Simulation summary

- Li4CoO4 in Cmcm: HSE06 theoretical band-gap energy 3.21 eV
- Ti3Co4Ge3 in Imm2, orthorhombic: HSE06 theoretical band-gap energy 0.00 eV
- RbAgS in P-6m2, hexagonal: an optimally tuned hybrid with spin-orbit coupling theoretical band-gap energy 1.77 eV
- KMgAs in P4/nmm, tetragonal: DD-r2SCANH with spin-orbit coupling theoretical band-gap energy 2.41 eV
- Cs2TlBiF6 in Fm-3m, cubic: HSE06 theoretical band-gap energy 3.76 eV
- SO2 in Aea2, orthorhombic: HSE06 theoretical band-gap energy 4.09 eV
- Pb2SiO3(TeO3) in Pmc2_1, orthorhombic: HSE06 theoretical band-gap energy 4.12 eV
- Be3Mn3S2O12 in Ia-3d, cubic: r2SCAN+U theoretical band-gap energy 3.29 eV
- BaCa(CO3)2 in P63/m: DD-r2SCANH with spin-orbit coupling theoretical band-gap energy 8.87 eV
- KBiO2 in C2/c: HSE06 theoretical band-gap energy 2.71 eV
- NaCeSe2 in R-3m: PBE theoretical band-gap energy 0.20 eV
- NaLiLu2Te4 in R-3m: HSE06 theoretical band-gap energy 1.77 eV
- FrAsS2 in Cc, monoclinic: HSE06 theoretical band-gap energy 3.40 eV
- NaCuNiF6 in P2_1, monoclinic: r2SCAN+U theoretical band-gap energy 0.00 eV
- CdI2-type PtO2, start: r²SCAN: GW (G0W0@r2SCAN) theoretical band-gap energy 2.77 eV [experiment: PtO2 (P-3m1): band gap 1.3 eV (film, optical)]
- Na2MgI4 in I-4: HSE06 theoretical band-gap energy 4.68 eV
- MnMoO4 in F-43m, cubic: r2SCAN+U theoretical band-gap energy 3.49 eV
- ordered HfBr1.5Cl1.5 in Amm2, orthorhombic: HSE06 theoretical band-gap energy 0.68 eV
- AgAuCl4 in C2/c, monoclinic: HSE06 theoretical band-gap energy 2.09 eV
- chalcopyrite ZnGeN2: r2SCANh theoretical band-gap energy 2.87 eV [experiment: ZnGeN2 (orthorhombic, Pna21): band gap 3.3 eV (direct)]
- Fr2Sr2BiAs in P4mm, tetragonal: HSE06 theoretical band-gap energy 1.20 eV
- KTaO3 in R-3, rhombohedral: HSE06 theoretical band-gap energy 6.20 eV [experiment: KTaO3 (perovskite): band gap 3.5 eV (indirect)]
- HClO in P2_12_12_1, orthorhombic: r2SCAN+rVV10 theoretical band-gap energy 3.01 eV
- RbNi2AlO6 in P-31m, trigonal: HSE06 theoretical band-gap energy 3.30 eV
- Sr2LuTaO6 in R-3, rhombohedral: r2SCAN+rVV10 theoretical band-gap energy 4.15 eV
- CsSeO3 in P2_1/m, monoclinic: HSE06 theoretical band-gap energy 5.13 eV
- LiLaTl in P-62m, hexagonal: r2SCAN theoretical band-gap energy 0.00 eV
- BaNiO2 in P3_121, trigonal: r2SCAN+U theoretical band-gap energy 1.53 eV
- Na2La2SnSe5 in Cm, monoclinic: r2SCAN+rVV10 theoretical band-gap energy 1.91 eV
- K2O2 in Immm, orthorhombic: HSE06 theoretical band-gap energy 3.98 eV
- Hg2GeSe4 in I-4, tetragonal: HSE06 theoretical band-gap energy 1.25 eV [experiment: band gap 1.17 eV (powder, UV-vis diffuse reflectance)]
- Ru3Sn4As3 in Im-3m, cubic: r2SCAN theoretical band-gap energy 0.00 eV